Calculated properties

| Formula | Space group | System | Method | Result | lab value |
|---|---|---|---|---|---|
| monoclinic HfO2 | - | - | SevenNet-l3i5+D3(BJ) (machine-learned potential) | average volume per atom 11.5 Å^3/atom | volume = 11.53 Å³/atom (diffraction) |
| wolframite NiWO4 | - | -2.4% uniaxial strain along [100] | BLYP | maximum atom-resolved spin moment 1.548 μ_B | NiWO4 (P2/c): ordered moment = 2.25 μB (for Ni, by neutron diffraction, on a single crystal) |
| Cd3HgZn2S6 | Cm | -1.2% uniaxial strain along [100] | r²SCAN | maximum distance from S to its first-shell neighbors 2.588 Å; ⟨ε_⊥⟩ 0.454 % | - |
| Pb6C5Ge | P3m1 | - | AM05 | DOS within ~0.4 eV of E_F 0.242 states/eV per atom | - |
| α-ZnSO4 | - | -2% biaxial strain in the (100) plane | GGA-PBE | total energy per atom referenced to zero strain 3.715 meV/atom; mean in-plane stress (negative in compression) -2.165 GPa | - |
| ordered AlAs0.5Sb0.5 | R3m | +0.8% biaxial strain in the (0001) plane | HSE06@PBE | calculated lowest direct bandgap 0.904 eV | - |
| InOF | Fddd | - | GGA-PBEsol | calculated bandgap energy 1.23 eV | - |
| Ag4SiCO6 | C2 | - | GGA-PBE | average nearest-neighbor distance at the 4-coordinate Ag site 2.489 Å | - |
| Fe | I4/mmm | +4.5% shear strain between [100] and [001] | SCAN | magnetic moment 0.00 Bohr magnetons per atom | Fe (bct, I4/mmm): saturation moment per atom = 2.2 μB (40 K, 0.8 nm film on MgO(001), Au capped, polarised neutron reflection) |
| L12-ordered Fe3Pt | - | +2% uniaxial strain along [001] | GGA-PBE | magnetic moment 2.02 Bohr magnetons per atom | unstrained Fe0.75Pt0.25 (alloy, Fm-3m): saturation moment per atom = 2.27 μB (experiment) |
| BaPbTi2O6 | I4mm | -0.8% biaxial strain in the (001) plane | PET-OMat-S+D3(BJ) (machine-learned potential) | total energy per atom referenced to zero strain 0.975 meV/atom; mean in-plane stress (negative in compression) -1.419 GPa | - |
| Y2Sc3N5 | C2/m | -1.5% biaxial strain in the (001) plane | MACE-MPA-0+D3(BJ) (machine-learned potential) | total energy per atom referenced to zero strain 7.782 meV/atom; mean in-plane stress (negative in compression) -6.713 GPa | - |
| MgGeO3 | R-3 | on the lattice of MgSnO3 | HSE06@PBE | calculated bandgap energy 3.65 eV | unstrained MgGeO3 (Pbca): optical gap = 5.68 eV (polycrystal, 295 K, diffuse reflectance) |
| TaTe4 | P4/mcc | - | HSE03 | calculated bandgap energy 0.00 eV | band gap = 0 eV (metallic, no gap) |
| B2 AuZn | Pm-3m | - | GGA-PBEsol | calculated bandgap energy 0.00 eV | band gap = 0 eV (CsCl type, a metal, no gap) |
| ordered Ta0.5Nb0.5P | Pmm2 | -0.8% uniaxial strain along [010] | GGA-PBE | DOS within ~0.2 eV of E_F 0.197 states/eV per atom; total energy per atom referenced to zero strain 0.970 meV/atom; uniaxial stress (tension positive) -2.438 GPa | - |